Computed values

| compound | symmetry | system | theory | remark | result | experimental value |
|---|---|---|---|---|---|---|
| HfWO₄ | Pc | biaxial ε∥ = +0.5%, (001) plane | MACE-MPA-0 (machine-learned potential) | - | E(ε) − E(0) 0.477 meV atom⁻¹; direction-averaged in-plane stress σip (positive for tension) 1.369 GPa | - |
| WSeTe | - | two-dimensional crystal, uniaxial strain εxx = +0.75%, x ∥ shortest lattice vector | PBEsol | - | ⟨dNN⟩ 2.592 Å; thickness between the outermost atoms 3.483 Å; minimum first-shell coordination distance d_min of Se 2.537 Å; d_max from Se to its first coordination shell 2.542 Å; in-plane lateral strain -0.121 % | - |
| GaAlNP | Pmm2 | -1% [100] uniaxial strain | PBE | - | d_max from N to its first coordination shell 2.093 Å; average Poisson strain 0.274 % | - |
| hcp Cu | - | - | GFN1-xTB (tight binding) | - | bulk modulus B0 73 GPa | Cu (Fm-3m): bulk modulus 131 GPa |
| ordered Ni₃Ga₀.₅Al₀.₅ | P4/mmm | 4.5 GPa | WC | - | net magnetic moment μ 0.15 μB per atom | - |
| ordered Hg₀.₂₅Zn₀.₇₅S₀.₇₅Se₀.₂₅ | P3m1 | +3% [11̄00] uniaxial strain | optB88-vdW | - | orientationally averaged effective hole mass (harmonic average) 0.366 mₑ | - |
| ordered NaTa₀.₅Nb₀.₅O₃ | P4/mmm | - | r2SCAN | - | theoretical Eg 1.97 eV | - |
| Ta₃Al₅ | Pmmm | +2.4% biaxial strain in (010), no Poisson relaxation | LAK | - | DOS within ~0.2 eV of EF 0.434 states/eV per atom | - |
| Sc3AlN4 | Cmmm | - | MACE-MPA-0+D3(BJ) (machine-learned potential) | - | cell volume per atom 10.5 A^3/atom | - |
| Ti5V2C2N5 | R3m | -3% biaxial strain in the (0001) plane | PBE | - | DOS within ~0.4 eV of EF 0.432 states/eV per atom; E(ε) − E(0) 31.64 meV atom⁻¹; direction-averaged in-plane stress σip (positive for tension) -18.49 GPa | - |
| α-GaN | - | +1.5% biaxial strain in (0001), no Poisson relaxation | PET-OMat-S (machine-learned potential) | without LO-TO splitting | maximum zone-center phonon frequency (no LO-TO splitting) 650 cm⁻¹ | unstrained GaN (P63mc): highest zone-centre phonon 692 cm⁻¹ (300 K, inelastic x-ray scattering) |
| Pb2Ge3C5 | C2 | - | PBEsol | - | electron effective mass 0.14 mₑ | - |